DFT results

- In [I-43d]: r2SCAN (remark: doubtful) density 7.185 g/cm³ [experiment: In (distorted fcc, I4/mmm): density 7.3 g/cm³]
- BiMn<sub>2</sub>SbO<sub>6</sub> [#146], (0001)-plane biaxial strain: +2.25%: PBEsol magnetic moment 0.80 μB/atom
- MgZnSe<sub>2</sub> [#160]: RPBE (remark: without LO-TO splitting) highest zone-center phonon 286 cm-1
- CuNi<sub>3</sub> [#221], at a pressure of 2 GPa: PBEsol (remark: doubtful) density of states within about 0.2 eV of the Fermi level 1.162 states/eV per atom, spin polarisation near the Fermi level -54.96 %
- Pt<sub>3</sub>NiGe<sub>2</sub>Si<sub>2</sub> [#6]: PBE density of states within about 0.2 eV of the Fermi level 0.296 states/eV per atom
- AgCuAl2 [R3m]: PBEsol density of states within about 0.2 eV of the Fermi level 0.299 states/eV per atom
- AlPO<sub>4</sub> [#82]: PBE volume 16.3 Å³/atom [experiment: AlPO4 (P3121): volume 12.89 Å³/atom (diffraction)]
- NaAlI<sub>4</sub>, 2D form: LDA (VWN) calculated band gap 1.69 eV
- LiSc<sub>2</sub>Ga<sub>2</sub> [#127], (100)-plane biaxial strain: -1.2%: PBE density of states within about 0.2 eV of the Fermi level 0.758 states/eV per atom, energy relative to the unstrained cell 2.138 meV/atom, mean in-plane stress, positive in tension -1.405 GPa
- HfGeO<sub>4</sub> [#65]: PBE transverse speed of sound in a polycrystal 3.765 km/s, elastic Debye temperature 557.4 K
- MoSTe, sheet: PBE mean distance to the nearest neighbour 2.535 Å, height between the outermost atoms 3.482 Å, lattice constant a 3.317 Å, mean distance from the Mo site to its 3 nearest neighbours 2.414 Å
- BaSrBi [#44]: AM05 volume 41.0 Å³/atom